r2SCAN predicts that CaCu2O3 (Pmmn) (remark: doubtful) has a lattice constant b of 10.21 Å. In experiments on it, b = 4.077, c = 3.46 Å (orthorhombic buckled two-leg ladder, 10 K, neutron powder diffraction, on the paper's own axes). r2SCAN+D3(BJ) gives AgAuF4 (Pmmm) (1 + 1 superlattice) (remark: doubtful) a lattice constant b of 4.612 Å and a lattice constant c of 5.573 Å.